{"compound": "Pt3SiGe4", "space_group": "Pm, No. 6", "method": "PBEsol", "compression modulus [GPa]": 130}
{"compound": "Al3InP2SbAs", "space_group": "Cm, No. 8", "system": "(100) biaxial strain, ε = -2%", "method": "r2SCAN", "hole eff. mass (directional harmonic avg.) [m_e]": 0.263, "strain energy Es [meV atom⁻¹]": 10.05, "average in-plane normal stress (+ tensile, − compressive) [GPa]": -3.391}
{"compound": "ordered Hf0.5Ti1.5Ge", "space_group": "P-3m1, No. 164", "method": "PBEsol", "V/N [Å³/atom]": 16.2}
{"compound": "Cu2AgFrS2", "space_group": "C2/c, No. 15", "system": "P-1 ordering", "method": "PET-MAD-S 1.6 (machine-learned potential)", "remark": "doubtful: it relaxed to a cell whose proportions differ from the given one's by over 8%", "compression modulus [GPa]": 13}
{"compound": "HfTiNbGe", "space_group": "P4mm", "method": "PBEsol", "formation energy [eV per atom]": -0.40}
{"compound": "C10H8N2S2", "space_group": "P21/c", "method": "rVV10", "V/N [Å³/atom]": 10.5, "experiment": "volume 10.94 Å³/atom (153 K, diffraction)"}
{"compound": "MnPdO2", "space_group": "R-3m, No. 166", "method": "PBEsol", "theoretical VBM–CBM gap [eV]": 0.00}
{"compound": "Sr2NiH4", "space_group": "I4/mmm", "method": "PBEsol", "remark": "doubtful", "hole eff. mass (directional harmonic avg.) [m_e]": 0.501}